Simulation summary

[GGA-PBEsol] monoclinic Ta5Ge in No. 10: lattice constant a = 4.463 Å, lattice constant b = 3.437 Å, lattice constant c = 7.063 Å, density = 15.78 g/cm³, mean distance to the nearest neighbour = 2.790 Å, mean distance from Ge to its 14 nearest neighbours = 2.988 Å
[r²SCAN] tetragonal B2CO in No. 122: lattice constant a = 3.707 Å, lattice constant c = 7.471 Å, density = 3.211 g/cm³, mean distance to the nearest neighbour = 1.588 Å, shortest distance from O to its first shell of neighbours = 1.656 Å, longest distance from O to its first shell of neighbours = 1.656 Å
[r2SCAN+D3(BJ)] triclinic AlCuCOCl4 in No. 2, +0.5% uniaxial strain parallel to [100]: lattice constant a = 6.724 Å, lattice constant b = 6.905 Å, lattice constant c = 8.484 Å, density = 2.354 g/cm³, mean distance to the nearest neighbour = 1.848 Å, shortest distance from Cu to its first shell of neighbours = 1.802 Å; vs lab value: AlCuCOCl4 (P-1): a = 6.875, b = 7.009, c = 8.736 Å (single crystal, 298 K, single-crystal X-ray diffraction, on the paper's own axes)
[r²SCAN] trigonal TiSi3C4 in No. 156, +2.4% uniaxial strain parallel to [1-100]: lattice constant a = 3.179 Å, lattice constant c = 10.37 Å, density = 3.345 g/cm³, mean distance to the nearest neighbour = 1.909 Å, shortest distance from C to its first shell of neighbours = 1.879 Å, longest distance from C to its first shell of neighbours = 2.075 Å
[r²SCAN] orthorhombic WSi5C6 in No. 21: lattice constant a = 4.427 Å, lattice constant b = 13.33 Å, lattice constant c = 4.443 Å, density = 5.022 g/cm³, mean distance to the nearest neighbour = 1.911 Å
[HSE06+D3] monoclinic SiSSe in No. 12, (001)-plane biaxial strain: -4.5%: lattice constant a = 11.29 Å, lattice constant b = 5.438 Å, density = 2.972 g/cm³, mean distance to the nearest neighbour = 2.161 Å, shortest distance from S to its first shell of neighbours = 2.116 Å, longest distance from S to its first shell of neighbours = 2.116 Å; vs lab value: unstrained SiSSe (phase not stated): density = 2.63 g/cm³ (orthorhombic, shock-synthesised)
[r²SCAN] In2Al2As3Sb in R3m, +2% uniaxial strain along [1-100]: lattice constant a = 4.296 Å, lattice constant c = 41.67 Å, density = 4.776 g/cm³, mean distance to the nearest neighbour = 2.548 Å, shortest distance from As to its first shell of neighbours = 2.449 Å, longest distance from As to its first shell of neighbours = 2.640 Å
[r2SCAN+D3(BJ)] monoclinic WTaSe3S in No. 6: lattice constant a = 5.802 Å, lattice constant b = 3.347 Å, lattice constant c = 6.607 Å, density = 8.565 g/cm³, mean distance to the nearest neighbour = 2.489 Å, mean distance from S to its 3 nearest neighbours = 2.427 Å
[r²SCAN] Nb2W5 in R-3m: lattice constant a = 4.526 Å, lattice constant c = 19.43 Å, density = 15.97 g/cm³, mean distance to the nearest neighbour = 2.740 Å, shortest distance from Nb to its first shell of neighbours = 2.773 Å, longest distance from Nb to its first shell of neighbours = 2.823 Å
[r²SCAN] orthorhombic ordered Ta0.5Nb0.5VO5 in No. 38: lattice constant a = 6.895 Å, lattice constant b = 6.914 Å, lattice constant c = 9.051 Å, density = 4.123 g/cm³, mean distance to the nearest neighbour = 1.765 Å
[r2SCAN+rVV10] rhombohedral SnTe in No. 166: lattice constant a = 4.298 Å, lattice constant c = 25.17 Å, density = 6.095 g/cm³, mean distance to the nearest neighbour = 2.935 Å, shortest distance from Sn to its first shell of neighbours = 2.935 Å, longest distance from Sn to its first shell of neighbours = 2.935 Å; vs lab value: SnTe (Fm-3m): density = 6.48 g/cm³
[r²SCAN] tetragonal AlGa4N4As in No. 119, at 10 GPa: lattice constant a = 3.282 Å, lattice constant c = 22.81 Å, density = 5.906 g/cm³, mean distance to the nearest neighbour = 1.966 Å, shortest distance from Ga to its first shell of neighbours = 1.947 Å, longest distance from Ga to its first shell of neighbours = 1.950 Å
[r²SCAN] hexagonal Al3Hf4 in No. 191: lattice constant a = 5.333 Å, lattice constant c = 5.409 Å, density = 9.907 g/cm³, mean distance to the nearest neighbour = 2.766 Å; vs lab value: a = 5.334, c = 5.429 Å (powder), density = 9.844 g/cm³ (X-ray)
[r²SCAN] CoPt2Ni in P2/m, +2.4% biaxial strain in the (001) plane: lattice constant a = 4.639 Å, lattice constant b = 2.774 Å, lattice constant c = 4.625 Å, density = 15.17 g/cm³, mean distance to the nearest neighbour = 2.627 Å, shortest distance from Pt to its first shell of neighbours = 2.627 Å
[r²SCAN] orthorhombic PdFrH in No. 63: lattice constant a = 6.252 Å, lattice constant b = 9.610 Å, lattice constant c = 5.520 Å, density = 6.619 g/cm³, mean distance to the nearest neighbour = 2.216 Å
[r²SCAN] tetragonal CuPdScGe2 in No. 119, (001)-plane biaxial strain: -1.2%: lattice constant a = 3.889 Å, lattice constant c = 10.72 Å, density = 7.379 g/cm³, mean distance to the nearest neighbour = 2.527 Å, shortest distance from Ge to its first shell of neighbours = 2.367 Å, longest distance from Ge to its first shell of neighbours = 2.454 Å